Simulation summary

Task: estimate the DFT-r2SCAN result for GaSnC2 (space group R-3m) (at 7.5 GPa).
Answer: density of states within about 0.2 eV of the Fermi level 0.417 states/eV per atom and mean Fermi velocity 6.574 10⁵ m/s

Task: estimate the PBE+D3(BJ) result for Sn4Se3S5 (space group Cm) (+1.5% biaxial strain in the (001) plane).
Answer: mean electron effective mass 0.36 electron masses

Q: What does AM05 give for rhombohedral GeSi3O8 (space group #160)?
A: The volume is 18.4 Å³ per atom.

Task: estimate the DFT-PBEsol result for Hf3Si3N8 (space group Imm2) (at 8 GPa).
Answer: mean electron effective mass 0.71 electron masses

Q: What does DFT (LDA) give for tetragonal TiTa2Nb2Ru5 (space group #123) (P = 2.5 GPa)?
A: The density of states within about 0.2 eV of the Fermi level is 0.898 states/eV per atom.

Task: estimate the GW (G₀W₀@PBE) result for cubic perovskite lanthanum aluminium oxide (P = 9 GPa).
Answer: calculated band gap 4.91 eV
In the lab, LaAlO3 (perovskite) at ambient pressure shows a band gap of 5.6 eV (d-state bandgap).

Q: What does SevenNet-0 (machine-learned potential) give for cubic Ge4Te3Se (space group #221)?
A: The lowest optical phonon at the zone centre (negative if imaginary) is -116.5 cm⁻¹.

Q: What does HSEsol give for rhombohedral Mg6Se5Te (space group #146)?
A: The calculated band gap is 3.35 eV.

Task: estimate the HSE06@PBE result for rutile germanium(IV) oxide.
Answer: calculated band gap 3.42 eV
As measured, it has a band gap of 4.68 eV (rutile, 10 K, optical absorption).

Q: What does DFT-PBE give for monoclinic AlGa5P6 (space group #8)?
A: The lattice constant a is 6.742 Å, the lattice constant b is 11.68 Å, the lattice constant c is 6.742 Å, the density is 3.726 g/cm³, the mean distance to the nearest neighbour is 2.382 Å and the β of the conventional cell is 109.5 °.

Task: estimate the DFT (LDA) result for C11b tungsten silicide ((001) biaxial strain, ε = -1.2%).
Answer: calculated band gap 0.00 eV
Experimentally, WSi2 (hexagonal, P6222) has a band gap of 0.4 eV (film, from temperature dependence of resistivity, resistivity versus temperature).

Task: estimate the DFT-r2SCAN result for monoclinic Hf2VPtSi4 (space group #6) ([100] axis strained by +2%, remaining dimensions unchanged).
Answer: density of states within about 0.2 eV of the Fermi level 0.497 states/eV per atom, energy relative to the unstrained cell 5.256 meV/atom and uniaxial stress, positive in tension 5.180 GPa

Q: What does PET-OMAD-S (machine-learned potential) give for trigonal Co2NiSi6 (space group #164) ((0001) biaxial strain, ε = -1.5%)?
A: The volume is 12.4 Å³ per atom.

Task: estimate the MACE-MPA-0 (machine-learned potential) result for t-zirconium(IV) oxide ((001) biaxial strain, ε = -2%).
Answer: volume 11.4 Å³ per atom
Experimentally, unstrained ZrO2 (P42/nmc) has a volume of 11.13 Å³/atom (diffraction).

Q: What does PBE+D3 give for orthorhombic PbHg4S5 (space group #44) (+2% (100) biaxial strain, out-of-plane dimension fixed)?
A: The hole mass (harmonic mean over directions) is 1.617 m_e.

Task: estimate the PET-OMAD-S (machine-learned potential) result for trigonal Zn6S3Te2Se (space group #157).
Answer: formation energy -0.60 eV per atom